Crystal & Symmetry & Theory & Remark & Net moment [μB/atom] & experiment \\
\hline
Mg2CdWO6 & R3 & DFT (r2SCAN) & - & 0.00 & - \\
Na3MnO4 & Pmn21 & DFT (r2SCAN) & the magnetic order is undecided & 0.25 & - \\
NaBaCoFeO4 & Pc & DFT (r2SCAN) & - & 0.00 & - \\
FeMnO₄Sc & Imma, No. 74 & hybrid DFT (HSE06) & - & 0.00 & - \\
Cr2MnFeP4 & Cc & DFT (r2SCAN) & - & 0.85 & - \\
RbFePdF6 & F-43m & r²SCAN+U & - & 0.33 & - \\
Al₇Li₄Y₃ & Immm, No. 71 & DFT (PBE) & - & 0.00 & - \\
KScSiO4 & P31c & DFT (r2SCAN) & - & 0.00 & - \\
CsRbTe & Pnma, No. 62 & DFT (r2SCAN) & - & 0.00 & - \\
Mo₃Si₈V & P4/mmm, No. 123 & DFT (r2SCAN) & - & 0.02 & - \\
Fe₃Li₂O₅ & P1̄, No. 2 & DFT (r2SCAN) & - & 0.90 & - \\
B₂Ir₂Sr & Fddd, No. 70 & DFT (r2SCAN) & - & 0.00 & - \\
CrGaPtV & F4̄3m, No. 216 & DFT (r2SCAN) & - & 0.03 & - \\
BiFeMnO₆Sr & R3, No. 146 & r²SCAN+U & - & 0.80 & - \\
Co₂Fe₃ & I4/mmm, No. 139 & DFT (r2SCAN) & - & 2.47 & - \\
rubidium perchlorate & P3̄m1, No. 164 & r²SCAN+rVV10 & - & 0.00 & - \\
Fe₄O₈V & C2/m, No. 12 & r²SCAN+U & - & 0.08 & - \\
Al₂N₄TiZn & R3m, No. 160 & hybrid DFT (HSE06) & - & 0.00 & - \\
F₆NiPdRb₂ & P6₃/mmc, No. 194 & r²SCAN+U & - & 0.00 & - \\
CsCuHgS2 & Cm & DFT (r2SCAN) & - & 0.00 & - \\
Co₃Y & R3̄m, No. 166 & DFT (PBE) & - & 0.89 & net moment = 0.45 μB/atom (by vibrating-sample magnetometry, on a powder) \\
AlSbO4 & Pnc2 & DFT (PBE) & - & 0.00 & - \\
IO₆Rb₅ & C2/m, No. 12 & DFT (r2SCAN) & - & 0.00 & - \\
Li2Mo5Ga & I4/mmm & DFT (PBE) & - & 0.00 & - \\